Crystal	Space group	Case	experiment	Theory	Remark	Total magnetic moment per atom [Bohr magnetons per atom]
Ba1 Ca1 Fe1 Se6 Sr1	F-43m	-	-	mBEEF	-	0.36
Cu1 O2 S1 Si1	Pmc2_1	at 4 GPa	-	DFT (LDA)	doubtful	0.00
copper(II) metasilicate	Pmma	-1.5% uniaxial strain along [010]	-	LDA+U	not the ground state	0.20
L10 iron platinum	-	-	net moment = 1.7 μB/atom	DFT (LDA)	-	1.56
MgRhNi2C	P4/mmm	on the lattice of MgCoNi2C	-	OFR2	-	0.00
Cr1 Pt5	P-62m	-	-	DFT (PBEsol)	not the ground state	0.40
C3 Cr1 Ta1 Ti1	Imm2	-	-	AM05	-	0.27
Fe1 Sc1	Pm-3m	-	-	DFT (LDA)	-	0.25
FeTaF6	Fm-3m	-	-	DFT (PBEsol)	-	0.38
Cr1 Pd4	I4/m	-	-	PBEsol+SOC	not the ground state	0.65
S3 Se1 Sn1 V1	P3m1	on the lattice of SnTaS3Se	-	LAK	-	0.17
Ca2 La1 O6 Ru1	P-1	on the lattice of Ba2LaRuO6	-	B3PW91	-	0.30
As2 Cr1 Hf1	P-3m1	-	-	HSEsol	-	0.00
Re1 S3 Se1 Ti1	P3m1	-	-	r²SCAN+D3(BJ)	-	0.12
Al2 Fe9 Zn1	P-3m1	-	-	PBEsol+SOC	-	1.75
Fe2 Mn1 Si3	Cmmm	-	-	DFT (PBEsol)	-	0.67